When ordered PbZr$_{0.5}$Ti$_{0.5}$O$_3$ (space group P4/mmm) (pressure: 7.5 GPa) is calculated with LDA, the computed E$_g$ (direct) is 2.215 eV.
When ordered Sb$_2$Se$_{1.5}$Te$_{1.5}$ (space group Pmn2$_1$) (-1% isotropic strain within the (010) plane) is calculated with LDA, the computed E$_g$ (direct) is 0.426 eV.
When Cd2HgF6 (space group P-3m1) is calculated with GW (G0W0@PBE), the computed E$_g$ (direct) is 3.999 eV.
When ordered MgS$_{0.5}$Te$_{0.5}$ (space group P3m1) is calculated with WC, the computed E$_g$ (direct) is 1.431 eV.
We ran GGA-PBE on ordered Ba$_{0.5}$Sr$_{0.5}$HfO$_3$ (space group Fm$\bar{3}$m) (-0.8% isotropic strain within the (110) plane) and found that its computed E$_g$ (direct) is 3.794 eV.
When yttrium tantalate (space group P2$_1$) (+0.8% isotropic strain within the (001) plane) is calculated with GGA-PBEsol, the computed E$_g$ (direct) is 3.210 eV. Experiment gives unstrained YTaO4 (C2/c) an optical gap of 5.0 eV (single crystal, absorption edge from Tauc plots of polarized transmittance).
When WMo3Se8 (space group Pmm2) (+1.5% uniaxial strain along [100]) is calculated with HSE06@PBE, the computed E$_g$ (direct) is 1.563 eV.
We ran LDA on PbCd$_3$Se$_4$ (space group R3m) and found that its computed E$_g$ (direct) is 0.898 eV.
We ran WC on ScPb$_2$NbO$_6$ (space group Amm2) (+2% isotropic strain within the (001) plane) and found that its computed E$_g$ (direct) is 2.636 eV. Experimentally, unstrained ScPb2NbO6 (alloy, Pm-3m) has a band gap of 3.2 eV (optical absorption edge).
We ran HSE03 on ordered Ga$_{0.6}$Al$_{0.4}$P (space group R3m) and found that its computed E$_g$ (direct) is 2.449 eV.
When ordered Zr$_{0.5}$Hf$_{0.5}$O$_2$ (space group P$\bar{4}$m2) is calculated with GW (G0W0@PBEsol), the computed E$_g$ (direct) is 6.112 eV.
When CdSn3O4 (space group Cm) is calculated with HSE06@PBE, the computed E$_g$ (direct) is 1.634 eV.
We ran PBE0 on niobium phosphide (space group I4$_1$md) (+2.25% biaxial (001) strain at constant perpendicular cell length) (remark: doubtful: the step to a band edge, which was taken from another method's bands, may not hold here) and found that its computed E$_g$ (direct) is 0.663 eV.
We ran HSE06 on ordered In$_{0.5}$Sc$_{0.5}$N (space group P3m1) (in the InAlN$_2$ lattice) and found that its computed E$_g$ (direct) is 3.023 eV.
When a sheet of WS2 (+3.2% uniaxial strain in its plane, at right angles to a shortest lattice vector, other dimensions held) is calculated with GLLB-SC, the computed E$_g$ (direct) is 2.131 eV.
We ran HSE06 on PbAl$_2$TiO$_6$ (space group I$\bar{4}$2m) (pressure: 10 GPa) and found that its computed E$_g$ (direct) is 2.016 eV.
When ordered In$_{0.75}$Ga$_{0.25}$Te$_{0.5}$Se$_{0.5}$ (space group P3m1) (+2% strain along [1$\bar{1}$00], no Poisson relaxation) is calculated with r2SCAN+D3(BJ), the computed E$_g$ (direct) is 0.504 eV.
We ran HSE06 on SnPt$_2$S$_6$ (space group P$\bar{3}$m1) (+2% isotropic strain within the (0001) plane) and found that its computed E$_g$ (direct) is 1.582 eV.
When ordered Cd$_{0.5}$Hg$_{0.5}$BrI (space group P$\bar{4}$m2) (-3% isotropic strain within the (001) plane) is calculated with HSE06@PBE, the computed E$_g$ (direct) is 2.105 eV.
When Ag$_2$HfMoF$_{12}$ (space group Cmmm) (pressure: 6 GPa) is calculated with rev-vdW-DF2 (remark: doubtful: the gap is so narrow that the bands may be crossed or inverted), the computed E$_g$ (direct) is 0.035 eV.
When ordered In$_{0.25}$Ga$_{0.75}$Se$_{0.75}$S$_{0.25}$ (space group P3m1) (+2% biaxial (0001) strain at constant perpendicular cell length) is calculated with LDA, the computed E$_g$ (direct) is 0.306 eV.
We ran HSEsol on In$_2$GaP$_3$ (space group Imm2) and found that its computed E$_g$ (direct) is 1.610 eV.
When In2GaAlN4 (space group Cm) (+1% biaxial strain in the (001) plane) is calculated with HSE06@PBE, the computed E$_g$ (direct) is 1.682 eV.
When a 2D form of Bi$_2$Te$_2$Se (in-plane ε$_{xx}$ = ε$_{yy}$ = +0.8%) is calculated with LDA, the computed E$_g$ (direct) is 1.110 eV.
When PbMgSe2 (space group R3m) is calculated with HSE06@PBE, the computed E$_g$ (direct) is 2.418 eV.
When Pb3SnTi2O9 (space group Pmm2) is calculated with HSE06, the computed E$_g$ (direct) is 3.237 eV.
When a 2D form of GeSb$_2$Se$_4$ is calculated with revPBE (remark: doubtful: the gap is so narrow that the bands may be crossed or inverted), the computed E$_g$ (direct) is 0.406 eV.
When ordered Na$_{3.5}$Li$_{0.5}$B$_2$O$_5$ (space group P1) (-1% isotropic strain within the (001) plane) is calculated with HSE06@PBE, the computed E$_g$ (direct) is 5.484 eV.
When PtTa$_2$P$_3$F$_3$ (space group Cm) is calculated with HSEsol, the computed E$_g$ (direct) is 0.928 eV.
We ran GW (G0W0@PBEsol) on rhombohedral BaTiO3 (space group R3m) (-1% biaxial strain in the (0001) plane) and found that its computed E$_g$ (direct) is 4.583 eV. When unstrained BaTiO3 (P4mm) is measured, the smallest direct gap is 3.05 eV (298 K, optical absorption).
We ran r²SCAN on SnZnSeTe (space group Pm) (-1% isotropic strain within the (001) plane) (remark: doubtful: the gap is so narrow that the bands may be crossed or inverted) and found that its computed E$_g$ (direct) is 0.045 eV.
We ran PBE0@PBE on ZnSiO3 (space group C2/m) and found that its computed E$_g$ (direct) is 5.336 eV.